Simulation summary

With LDA, we obtain for Zn(Si) (next to 2 Si, 4 Ti and 3 Zr) in Si2TiZr (space group P21/m, #11) ((100) biaxial strain ε∥ = +1% (ordered-cell indexing), 6.25% Zn) an electronic density of states near the Fermi level (within about 0.4 eV) of 0.434 states/eV per atom. Calculations on AlC2W3 (space group P63/mmc, #194) with r²SCAN yield an electronic density of states near the Fermi level (within about 0.4 eV) of 0.637 states/eV per atom. Calculations on Ga substituting for Au in Li2AuGe (space group F-43m) (1 in 8) with revTPSS (remark: doubtful: the k-mesh, or the interpolation on it, may be too coarse) yield an electronic density of states near the Fermi level (within about 0.4 eV) of 0.215 states/eV per atom. With TPSS, we obtain for AlBNSb (space group R3m, #160) an electronic density of states near the Fermi level (within about 0.4 eV) of 0.143 states/eV per atom. Calculations on Al substituting for Si in MgSiTe3 (space group R3m) (1 in 7) with LDA yield an electronic density of states near the Fermi level (within about 0.4 eV) of 0.516 states/eV per atom. With r²SCAN, we obtain for CN5Nb3Ta3 (space group P4mm, #99) an electronic density of states near the Fermi level (within about 0.4 eV) of 0.379 states/eV per atom. Calculations on ZnAl6 (space group R-3m) with r²SCAN yield an electronic density of states near the Fermi level (within about 0.4 eV) of 0.341 states/eV per atom. Calculations on C3NbTa3 (space group R3m, #160) with GGA-PBEsol yield an electronic density of states near the Fermi level (within about 0.4 eV) of 0.328 states/eV per atom. Calculations on SrFe2As2 (space group I4/mmm) with LDA (remark: doubtful) yield an electronic density of states near the Fermi level (within about 0.4 eV) of 0.761 states/eV per atom. With WC, we obtain for NbZrO4 (space group P4/mmm) (remark: doubtful) an electronic density of states near the Fermi level (within about 0.4 eV) of 0.545 states/eV per atom. Calculations on Pd(Ag) (12-fold site) in Ag3Au2InSn2 (space group Pm, #6) (16.7% Pd doping) with GGA-PBEsol (remark: doubtful) yield an electronic density of states near the Fermi level (within about 0.4 eV) of 0.310 states/eV per atom. Calculations on MoNb2Se8W (space group Pmm2, #25) with MS2 yield an electronic density of states near the Fermi level (within about 0.4 eV) of 0.405 states/eV per atom. Measurements on GdRu2Si2 (I4/mmm) find an ordered moment of 6.98 μB (for Gd, at 5 K, by neutron diffraction, on a powder). With GGA-PBE, we obtain for GdRu2Si2 (space group I4/mmm, #139) an electronic density of states near the Fermi level (within about 0.4 eV) of 0.546 states/eV per atom, a degree of spin polarisation around EF of -10.52 % and a maximum site-projected spin moment of 6.806 Bohr magnetons. Calculations on A15 AlNb3 (space group Pm-3n, #223) with r²SCAN yield an electronic density of states near the Fermi level (within about 0.4 eV) of 1.226 states/eV per atom. With optB88-vdW, we obtain for a two-dimensional (2D) nanosheet of MoS4Ta an electronic density of states near the Fermi level (within about 0.4 eV) of 0.419 states/eV per atom. With GGA-PBE, we obtain for Ge5Si5Ta2W3 (space group Cm, #8) an electronic density of states near the Fermi level (within about 0.4 eV) of 0.244 states/eV per atom. With MS2, we obtain for AlGaPSb (space group R3m, #160) an electronic density of states near the Fermi level (within about 0.4 eV) of 0.025 states/eV per atom. With GGA-PBE, we obtain for B(N) (site 2 of 6) in CMo3N3Ti (space group P3m1, #156) (16.7% B doping) an electronic density of states near the Fermi level (within about 0.4 eV) of 0.482 states/eV per atom. With PBE+D3(BJ), we obtain for S2SeSn2Te (space group P3m1, #156) (with +1% equibiaxial strain parallel to (0001) in the ordered crystal's frame) an electronic density of states near the Fermi level (within about 0.4 eV) of 0.247 states/eV per atom. With GGA-PBEsol, we obtain for a neutral Ga-on-In antisite (site 3 of 3) in Ir4In5Ga3 (space group P-43m) (48-atom cell) an electronic density of states near the Fermi level (within about 0.4 eV) of 0.475 states/eV per atom. Calculations on C2HfNb (space group Pmmn, #59) with optB88-vdW yield an electronic density of states near the Fermi level (within about 0.4 eV) of 0.292 states/eV per atom. With GGA-PBEsol, we obtain for Hf substituting for W in NbWCN (space group P3m1) (1 in 9) an electronic density of states near the Fermi level (within about 0.4 eV) of 0.316 states/eV per atom. Calculations on Au(Ir) (next to 2 Ir, 2 Ni and 6 Si) in Ir2NiPtSi4 (space group Pm, #6) (1 out of 8) with r²SCAN yield an electronic density of states near the Fermi level (within about 0.4 eV) of 0.224 states/eV per atom. With LDA, we obtain for hcp Sc an electronic density of states near the Fermi level (within about 0.4 eV) of 1.653 states/eV per atom. With r²SCAN, we obtain for V(Sn)⁰ (next to 3 Ag and 8 Pd) in AgAuPd6Sn4 (space group P-3m1, #164) (36 atoms per supercell) an electronic density of states near the Fermi level (within about 0.4 eV) of 0.397 states/eV per atom. Calculations on V(Al)⁰ in Al3Rh (space group Pm-3m, #221) (32 atoms per supercell) with GGA-PBEsol yield an electronic density of states near the Fermi level (within about 0.4 eV) of 0.294 states/eV per atom. Calculations on SnSi3Ge4 (space group R3m) with revTPSS (remark: doubtful) yield an electronic density of states near the Fermi level (within about 0.4 eV) of 0.085 states/eV per atom. Calculations on V(Re)⁰ in ReRu3 (space group P63/mmc, #194) (24 atoms per supercell) with GGA-PBEsol yield an electronic density of states near the Fermi level (within about 0.4 eV) of 0.892 states/eV per atom. With GGA-PBE, we obtain for V3Al (space group Pm-3n) (remark: doubtful) an electronic density of states near the Fermi level (within about 0.4 eV) of 1.467 states/eV per atom and a degree of spin polarisation around EF of -4.38 %. Calculations on Cu2FN (space group P-4m2, #115) with PBE+D3(BJ) yield an electronic density of states near the Fermi level (within about 0.4 eV) of 0.376 states/eV per atom. Experiment gives Fe (Im-3m) an ordered moment of 2.2 μB (for Fe, neutron scattering). With GGA-PBEsol, we obtain for bcc Fe (space group Im-3m, #229) an electronic density of states near the Fermi level (within about 0.4 eV) of 0.937 states/eV per atom, a degree of spin polarisation around EF of 34.61 % and a maximum site-projected spin moment of 2.090 Bohr magnetons. With r2SCAN+rVV10, we obtain for V(P)⁰ (site 2 of 6) in NbP2Ta (space group Cm, #8) (36 atoms per supercell) an electronic density of states near the Fermi level (within about 0.4 eV) of 0.281 states/eV per atom.